Simulation summary

- PdNi3Si4 [Pm]: DFT-PBE formation energy from the elements -0.49 eV per atom
- GaAl2P3 [I-4m2], -2% biaxial strain in the (100) plane: MACE-MPA-0 (machine-learned potential) strain energy 9.126 meV atom⁻¹, avg. in-plane stress (+ = tension) -3.537 GPa
- Ti5Te4 [I4/m], under 2 GPa: DFT-PBE atomic volume 21.0 A^3/atom; vs expt.: Ti5Te4 (I4/m) at ambient pressure: volume = 21.65 Å³/atom (diffraction)
- AuBiSn2O6 [Pmm2]: HSE06@PBE calculated energy band gap 1.25 eV